Na3VB6O13 (P212121): theory against experiment

Volume. Calculations give 10.69 Å³/atom with PBE+D3, 10.73 Å³/atom with PBEsol, 10.69 Å³/atom with revPBE+D3, 10.32 Å³/atom with HSE06+D3, 10.6 Å³/atom with optB86b-vdW, 10.42 Å³/atom with r2SCAN0, 10.5 Å³/atom with r2SCANh, 10.05 Å³/atom with LDA, 10.52 Å³/atom with HSEsol, 10.69 Å³/atom with rVV10, 10.53 Å³/atom with r2SCAN, 11.14 Å³/atom with vdW-DF2, 10.49 Å³/atom with LAK and 10.61 Å³/atom with optB88-vdW. In the lab it is 10.77 Å³/atom (273 K, diffraction).